B1 AgCl: calculated and measured properties

### C12
| source | value | notes |
|---|---|---|
| HSE06+D3 | 38.7 GPa | calculated |
| optB88-vdW | 39 GPa | calculated |
| r²SCAN+rVV10 | 42.8 GPa | calculated |
| LDA | 55.38 GPa | calculated |
| PBEsol | 46.68 GPa | calculated |
| PBE0 | 36.1 GPa | calculated |
| PBE | 37.05 GPa | calculated |
| r²SCAN+D4 | 41.8 GPa | calculated |
| SCAN | 42.8 GPa | calculated |
| PET-OMat-S (machine-learned potential) | 36.53 GPa | calculated |
| HSE06 | 35.4 GPa | calculated |
| rVV10 | 40.2 GPa | calculated |
| BLYP | 32.5 GPa | calculated |
| r2SCAN | 40.7 GPa | calculated |
| lab | 36.2 GPa | NaCl type, single crystal, 298 K |
| lab | 36.46 GPa | single crystal, 300 K |
| lab | 37.65 GPa | single crystal, 230 K |
| lab | 36 GPa | NaCl structure |

### Formation energy
| source | value | notes |
|---|---|---|
| HSE06 | -0.597 eV/atom | calculated |
| PBEsol | -0.418 eV/atom | calculated |
| r²SCAN-L | -0.627 eV/atom | calculated |
| PET-OMAD-S (machine-learned potential) | -0.417 eV/atom | calculated |
| PBE+D3(BJ) | -0.568 eV/atom | calculated |
| PBE0 | -0.608 eV/atom | calculated |
| PBE | -0.451 eV/atom | calculated |
| revPBE+D3 | -0.465 eV/atom | calculated |
| MACE-MPA-0 (a learned potential that was trained on PBE), at its own relaxed structure and not DFT's | -0.429 eV/atom | calculated |
| PET-MAD (a learned potential that was trained on r²SCAN), at its own relaxed structure and not DFT's | -0.638 eV/atom | calculated |
| LDA | -0.507 eV/atom | calculated |
| optB86b-vdW | -0.549 eV/atom | calculated |
| r2SCAN | -0.637 eV/atom | calculated |
| optB88-vdW | -0.604 eV/atom | calculated |
| lab | -127.07 kJ/mol, or -0.65849 eV/atom | formation enthalpy, 298.15 K |
| lab | -127 kJ/mol, or -0.6581 eV/atom | formation enthalpy, 298.15 K |

### Poisson's ratio
| source | value | notes |
|---|---|---|
| LDA | 0.439 | calculated |
| HSE06+D3 | 0.412 | calculated |
| HSEsol | 0.416 | calculated |
| r2SCAN | 0.422 | calculated |
| PBEsol | 0.435 | calculated |
| HSE06 | 0.407 | calculated |
| PBE0 | 0.408 | calculated |
| SCAN | 0.424 | calculated |
| BEEF-vdW | 0.403 | calculated |
| GFN1-xTB (tight binding) | 0.433 | calculated |
| r²SCAN+D3(BJ) | 0.428 | calculated |
| revPBE+D3 | 0.427 | calculated |
| PBE | 0.423 | calculated |
| rev-vdW-DF2 | 0.424 | calculated |
| lab | 0.415 | rock salt, 293 K, Hill average of single-crystal constants, ultrasonic pulse |
| lab | 0.414 | isotropic average of measured elastic constants |
| lab | 0.41 | cerargyrite |
| lab | 0.4 | face centered cubic |

### Band gap
| source | value | notes |
|---|---|---|
| r2SCAN | 1.43 eV | calculated |
| r²SCANh | 2.27 eV | calculated |
| GFN1-xTB (tight binding) | 1.88 eV | calculated |
| GW (G₀W₀@PBE) | 2.18 eV | calculated |
| LAK, on the r²SCAN structure | 1.91 eV | calculated |
| GW (G₀W₀@HSE06) | 2.87 eV | calculated |
| GW (G₀W₀@LDA) | 2.38 eV | calculated |
| HSE03 | 2.16 eV | calculated |
| DD-RSH-CAM with spin-orbit coupling, on the r²SCAN structure | 3.58 eV | calculated |
| CAM-B3LYP, on the r²SCAN structure | 5.34 eV | calculated |
| revPBE | 1.07 eV | calculated |
| HSE06 | 2.41 eV | calculated |
| HSE06, on the r²SCAN structure | 2.41 eV | calculated |
| PBE0 | 3.12 eV | calculated |
| lab | 3.2 eV | 298 K |
| lab | 3.0 eV | - |
| lab | 3.3 eV | rock-salt, indirect |

### Density
| source | value | notes |
|---|---|---|
| HSE06 | 5.4 g/cm³ | calculated |
| r2SCAN | 5.58 g/cm³ | calculated |
| rev-vdW-DF2 | 5.62 g/cm³ | calculated |
| vdW-DF-cx | 5.78 g/cm³ | calculated |
| PBEsol | 5.897 g/cm³ | calculated |
| r²SCAN+rVV10 | 5.72 g/cm³ | calculated |
| PBE0 | 5.42 g/cm³ | calculated |
| LDA | 6.2 g/cm³ | calculated |
| PBE | 5.403 g/cm³ | calculated |
| HSEsol | 5.78 g/cm³ | calculated |
| lab | 5.57 g/cm³ | NaCl type |

### Direct gap
| source | value | notes |
|---|---|---|
| an optimally tuned hybrid with spin-orbit coupling, on the r²SCAN structure | 5.77 eV | calculated |
| WC | 2.83 eV | calculated |
| PBE+D4 | 3.06 eV | calculated |
| GLLB-SC | 4.26 eV | calculated |
| optB86b-vdW | 2.99 eV | calculated |
| PBEsol | 3.06 eV | calculated |
| PBE | 2.91 eV | calculated |
| mBJ, on the r²SCAN structure | 4.70 eV | calculated |
| PBEsol+D3 | 3.17 eV | calculated |
| PBE0 | 5.14 eV | calculated |
| HSE06 | 4.53 eV | calculated |
| PBEsol-1/2, on the r²SCAN structure | 4.77 eV | calculated |
| LDA | 2.98 eV | calculated |
| vdW-DF2 | 2.58 eV | calculated |
| lab | 5.15 eV | smallest direct gap, single crystal, direct transition at zone centre |
| lab | 5.1 eV | smallest direct gap, roughly, at an unstated temperature, from the absorption edge |